{"compound": "Ta2W3Ge5Si5", "space_group": "Cm", "method": "PET-OMAD-S (machine-learned potential)", "G_Hill [GPa]": 136.3, "E_Hill [GPa]": 328.1}
{"compound": "TlLaAsCl", "space_group": "R3m", "method": "PBE0@PBE", "calculated smallest valence-to-conduction band gap at the same k-point [eV]": 3.900}
{"compound": "ordered GeS0.125Se0.875", "space_group": "Pm", "system": "under biaxial strain of -3% in the (001) plane", "method": "DFT (PBE)", "remark": "doubtful: the gap is so narrow that the bands may be crossed or inverted", "calculated bandgap energy [eV]": 0.1}
{"compound": "Nb2BAs", "space_group": "P63/mmc", "system": "constrained to the Nb2CAs lattice", "method": "DFT (PBE)", "density of electronic states g(E) within roughly 0.2 eV on either side of the Fermi level [states/eV per atom]": 0.302}
{"compound": "PtSSe", "space_group": "P3m1", "system": "P3m1 ordering, 60% unlike pairs", "method": "DFT-LDA", "calculated bandgap energy [eV]": 0.0}
{"compound": "ordered CdS0.5Se0.5", "space_group": "P4/mmm", "system": "P4/mmm starting geometry", "method": "DFT (PBEsol)", "mean atomic volume [Å³/atom]": 21}
{"compound": "MnPdPtNi", "space_group": "Pmmm", "method": "DFT-LDA", "remark": "doubtful: it includes the strain energy of another functional's geometry", "enthalpy of formation [eV per atom]": -0.1}
{"compound": "rock salt lanthanum mononitride", "space_group": "Fm-3m", "method": "DFT (PBEsol)", "mean atomic volume [Å³/atom]": 18, "experiment": "volume = 18.50 Å³/atom (diffraction)"}
{"compound": "KNaZn2F6", "space_group": "Fm-3m", "system": "at 9 gigapascals", "method": "PET-OMAD-S (machine-learned potential)", "mean atomic volume [Å³/atom]": 12}
{"compound": "AsSbSTe2", "system": "ultrathin sheet", "method": "DFT (PBE)", "lowest zone-center optical phonon frequency (negative if imaginary) [1/cm]": -68.49}
{"compound": "Bi2InGaO6", "space_group": "P-6m2", "method": "SevenNet-0 (machine-learned potential)", "remark": "without LO-TO splitting", "highest Γ-point phonon frequency [1/cm]": 595}
{"compound": "Ba2TiTe4", "space_group": "I4/mmm", "method": "DFT (PBEsol)", "calculated bandgap energy [eV]": 0.0}